{"formula": "NbAs2 (niobium diarsenide)", "sg": "C2/m", "xc": "PET-OMAD-S+D3(BJ) (machine-learned potential)", "cell volume per atom [Å³ per atom]": 17, "experiment": "volume 18.01 Å³/atom (295 K, diffraction)"}
{"formula": "tetragonal strontium titanate", "sg": "I4/mcm", "xc": "r²SCAN", "cell volume per atom [Å³ per atom]": 12, "experiment": "volume 11.84 Å³/atom (diffraction)"}
{"formula": "TaSiC2", "sg": "R3m", "case": "point defect Sb_Si, 1 in 16", "xc": "rev-vdW-DF2", "electronic density of states near the Fermi level (within about 0.4 eV) [states/eV per atom]": 0.327}
{"formula": "VIr3", "sg": "Pm-3m", "xc": "r²SCAN", "electronic density of states near the Fermi level (within about 0.4 eV) [states/eV per atom]": 0.590}
{"formula": "orthorhombic perovskite barium zirconium sulfide", "case": "point defect Cl_S (4-fold site), 8.33% Cl", "xc": "GGA-PBEsol", "calculated maximum bandgap in the neighbourhood of the Fermi energy [eV]": 1.041, "calculated energy gap between occupied and unoccupied states [eV]": 0.000, "experiment": "undoped BaZrS3 (perovskite, Pnma): band gap 1.73 eV (direct, UV-Vis and photoluminescence)"}
{"formula": "SnSi3O8", "sg": "P2", "xc": "rigid-ion Morse (force field)", "remark": "doubtful: it relaxed to a cell whose proportions differ from the given one's by over 8%", "Hill shear modulus [GPa]": 58.16, "Hill-averaged Young's modulus [GPa]": 155.3, "highest Gamma-point phonon wavenumber of the calculated cell [cm⁻¹]": 985.1, "Poisson's ratio (Hill)": 0.335, "polycrystalline longitudinal elastic wave velocity vl [km s⁻¹]": 6.999, "polycrystalline transverse sound velocity [km s⁻¹]": 3.483}
{"formula": "NbMoCN", "sg": "P3m1", "case": "neutral Nb vacancy, 36-atom cell, from the pure elements", "xc": "RPBE", "remark": "doubtful: it includes the strain energy of another functional's geometry", "E_f [eV]": 1.4}
{"formula": "Cr3Si-type Mo3Pt", "case": "point defect Au_Pt, 25% Au", "xc": "GGA-PBEsol", "electronic density of states near the Fermi level (within about 0.4 eV) [states/eV per atom]": 0.888}
{"formula": "BiSbS3", "sg": "C2/m", "case": "sheet, 1 layer", "xc": "PBE+D3(BJ)", "cleaving energy [J m-2]": 0.3}
{"formula": "ZnSiCS", "sg": "R3m", "case": "As substituting for C, 1 in 7", "xc": "PBE+D3(BJ)", "electronic density of states near the Fermi level (within about 0.4 eV) [states/eV per atom]": 0.242}
{"formula": "Ti2HfCN2 (110) surface", "sg": "I4/mmm", "case": "6.6 Å film", "xc": "GGA-PBE", "workfunction [eV]": 3.0}
{"formula": "TaAs (tantalum arsenide)", "sg": "I4_1md", "xc": "GGA-PBE", "lattice parameter a [Å]": 3.460, "unit cell dimension c [Å]": 11.80, "experiment": "a = 3.435, c = 11.641 Å (body-centered tetragonal)"}
{"formula": "BaSrTi2O6", "sg": "R3m", "xc": "GGA-PBEsol", "formation energy per atom [eV per atom]": -3.3}
{"formula": "Mg3Cd3S5Se", "sg": "P3m1", "case": "neutral H interstitial, 36-atom cell, from the pure elements", "xc": "GGA-PBEsol", "remark": "doubtful", "E_f [eV]": 1.3}
{"formula": "orthorhombic magnesium germanium nitride (100) surface", "sg": "Pna2_1", "case": "11.1 Å film", "xc": "LDA", "E_vac − E_VBM [eV]": 4.9}
{"formula": "Sc5Al3N8", "sg": "Cmm2", "xc": "GGA-PBEsol", "calculated electronic band gap [eV]": 0.5}
{"formula": "AsSbSeTe2", "sg": "R3m", "case": "sheet, 2 layers", "xc": "LDA", "E_vac − E_VBM [eV]": 5.0}
{"formula": "pyrite-type NiS2", "sg": "Pa-3", "case": "(001) surface, 5.5 Å film", "xc": "GGA-PBEsol", "mean nearest-neighbour (NN) spacing [Å]": 2.172, "vertical distance between the film's topmost and bottommost nuclei [Å]": 4.063}
{"formula": "HfTiTaN3", "sg": "P3m1", "xc": "LDA", "cell volume per atom [Å³ per atom]": 10}
{"formula": "HfPt2S6", "case": "atomically thin sheet", "xc": "r²SCAN", "conduction band minimum below the vacuum level [eV]": 4.7}
{"formula": "HfTiO4", "sg": "P21", "case": "(100) surface, 4.9 Å film", "xc": "HSE", "E_vac − E_VBM [eV]": 8.4}
{"formula": "KHS (potassium hydrosulfide)", "sg": "P2_1/m", "case": "(110) slab, 9.5 Å film", "xc": "HSE", "calculated lowest direct bandgap [eV]": 4.235}
{"formula": "InSb (indium antimonide)", "sg": "I-4m2", "case": "point defect Sn_In, under +1% of biaxial strain in the (001) plane, 25% Sn", "xc": "revPBE", "calculated energy gap between occupied and unoccupied states [eV]": 0.000}
{"formula": "InAlPAs", "sg": "P3m1", "case": "(11-20) surface, 8.2 Å film", "xc": "GGA-PBEsol", "surface energy σ [J m-2]": 0.7}